DFT (PBE) predicts that trigonal RuCu$_{2}$Co$_{3}$ (P3m1, no. 156) has a theoretical band gap of 0.00 eV. SevenNet-0 (machine-learned potential) gives cubic MoW$_{3}$ (Fm$\bar{3}$m, no. 225) a volume of 16.2 Å³/atom. SevenNet-l3i5 (machine-learned potential) predicts that LaAuCdCu (F-43m) has a lowest optical phonon frequency at Γ (imaginary shown as negative) of 35.93 1/cm. PBE+D3(BJ) predicts that AgSbOTe (P3m1) (at 2 GPa) has a volume of 20.3 Å³/atom. DFT (PBE) gives trigonal Cu$_{2}$CdHfO$_{4}$ (P$\bar{3}$m1, no. 164) a volume of 14.5 Å³/atom. DFT (PBE) predicts that hexagonal close-packed Ti (+1.5% uniaxial deformation along [1$\bar{1}$00]) (remark: doubtful) has an avg. Fermi velocity v$_{F}$ of 2.521 10⁵ m/s. revTPSS gives YNbO4 (P-4m2) (at 2 GPa) (remark: doubtful) a directionally averaged hole effective mass (harmonic mean) of 1.328 mₑ. DFT (PBE) gives orthorhombic SrHgPI (Pmm2, no. 25) a G$_{VRH}$ of 12.77 GPa, a VRH Young's modulus of 31.97 GPa, a Hill-averaged Poisson ratio of 0.252, a longitudinal sound velocity v$_{l}$ (polycrystalline) of 2.721 km s⁻¹ and a polycrystalline shear wave velocity of 1.567 km s⁻¹. vdW-DF-C09 predicts that Pb4SnSe4Te (R3m) (remark: doubtful) has an effective mass of electrons of 0.12 mₑ. optB88-vdW predicts that orthorhombic SnSe (Pnma, no. 62) (+1% uniaxial deformation along [100]) (remark: doubtful: the k-points may have missed a band edge, or a crossing of bands) has a theoretical lowest direct bandgap of 0.929 eV. In the lab, unstrained SnSe (orthorhombic (GeS-type, Pnma)) shows a smallest direct gap of 1.07 eV (single crystal, 20 K, photoreflectance). DFT (PBEsol) gives WMo2VSe8 (P-6m2) a magnetic moment of 0.07 μB per atom. DFT (PBE) gives Cu2NiSn (Pm) (remark: doubtful: it includes the strain energy of another functional's geometry) a formation energy of -0.04 eV/atom. Experiment gives Cu2NiSn (alloy, Fm-3m) a formation enthalpy of -56.39 kJ/mol (298 K, tin solution drop calorimetry). r2SCAN+rVV10 gives Ga6Te2Se3S (Cm) a directionally averaged hole effective mass (harmonic mean) of 0.339 mₑ. DFT (PBEsol) predicts that tetragonal BaPbTi$_{2}$O$_{6}$ (P4/mmm, no. 123) has a ρ$_{calc}$ of 7.242 g/cm³, a mean NN distance of 2.130 Å, a lattice parameter a of 3.949 Å, a c-axis lattice parameter of 7.886 Å and an avg. NN distance at the Pb site (12 neighbors) of 2.780 Å. rev-vdW-DF2 predicts that monoclinic RuO$_{4}$ (C2/c, no. 15) (ε = +1.6% along [001], all other strain components zero) has an effective mass of electrons of 2.53 mₑ. DFT (PBE) gives an ultrathin sheet of NiOCl (in the unit cell of CrOCl) a magnetic moment of 0.22 μB per atom. DFT (PBE) gives NiAs-type MnO a maximum site-projected spin moment of 3.951 μB. Experimentally, MnO (Fm-3m) has an ordered moment of 4.79 μB (for Mn). r2SCAN0 predicts that tetragonal PbPdF$_{4}$ (I4/mcm, no. 140) has a theoretical band gap of 4.17 eV. SevenNet-l3i5 (machine-learned potential) gives rhombohedral Os$_{4}$GeSi$_{3}$ (R3, no. 146) a bulk modulus K of 163 GPa. DFT (PBE) gives MgCo2O3 (P3m1) (remark: not the ground state) a ρ$_{calc}$ of 4.463 g/cm³, a mean NN distance of 1.962 Å, a lattice parameter a of 3.240 Å, a c-axis lattice parameter of 7.783 Å and an avg. NN distance at the Co site (4 neighbors) of 1.968 Å. PBE0 gives orthorhombic HfSi$_{2}$N$_{4}$ (Imma, no. 74) (in the unit cell of GeSi$_{2}$N$_{4}$) a theoretical band gap of 2.42 eV. DFT (r2SCAN) predicts that monoclinic CoCuTe$_{4}$ (P2$_{1}$/c, no. 14) (remark: doubtful: it includes the strain energy of another functional's geometry) has a formation energy of -0.08 eV/atom. DFT (PBE) gives Ho3CoGa3 (Pnma) a volume of 20.8 Å³/atom. DFT (PBE) predicts that orthorhombic CdZn$_{3}$Te$_{4}$ (Amm2, no. 38) (+2.4% uniaxial deformation along [001]) has a volume of 31.1 Å³/atom. PET-OMat-S (machine-learned potential) gives trigonal SnPb$_{5}$Si$_{2}$ (P3m1, no. 156) a formation energy of 0.33 eV/atom. DFT (PBEsol) predicts that tetragonal LaRu$_{2}$P$_{2}$ (I4/mmm, no. 139) (in the unit cell of LaNi$_{2}$P$_{2}$) has a theoretical band gap of 0.00 eV. In the lab, unstrained LaRu2P2 (I4/mmm) shows a band gap of 0 eV (a metal, no gap). DFT (PBEsol) gives tetragonal Ba$_{2}$ZrTiO$_{6}$ (P4/mmm, no. 123) ((001) in-plane biaxial strain of -2.4%) a volume of 13.2 Å³/atom. DFT (PBEsol) gives In4Al2P3As3 (Pmm2) (-1% biaxial strain in the (001) plane) a lattice parameter a of 4.082 Å, a lattice parameter b of 4.100 Å, a c-axis lattice parameter of 17.70 Å, a ρ$_{calc}$ of 4.658 g/cm³, a mean NN distance of 2.489 Å and a shortest P–X distance (X in the first shell) of 2.403 Å. MACE-MPA-0+D3(BJ) (machine-learned potential) predicts that tetragonal YLuGa$_{2}$O$_{6}$ (I$\bar{4}$2m, no. 121) has a volume of 10.9 Å³/atom. DFT (PBEsol) gives trigonal GaAlN$_{2}$ (P3m1, no. 156) a lattice parameter a of 3.147 Å, a c-axis lattice parameter of 15.27 Å, a ρ$_{calc}$ of 4.742 g/cm³, a mean NN distance of 1.912 Å, a shortest N–X distance (X in the first shell) of 1.897 Å and a longest N bond length in the first coordination shell of 1.964 Å. DFT-LDA predicts that monoclinic Li$_{2}$TeO$_{3}$ (Cc, no. 9) ((100) in-plane biaxial strain of -0.5%) has an effective mass of electrons of 0.98 mₑ. PET-OMat-S (machine-learned potential) gives rhombohedral Ag$_{2}$VNbO$_{6}$ (R3, no. 146) a second-order elastic constant C$_{44}$ of 13.39 GPa, a Hill-averaged Poisson ratio of 0.426, a longitudinal sound velocity v$_{l}$ (polycrystalline) of 4.436 km s⁻¹, a polycrystalline shear wave velocity of 1.593 km s⁻¹ and a θ$_{D}$ from the mean sound velocity of 234.4 K.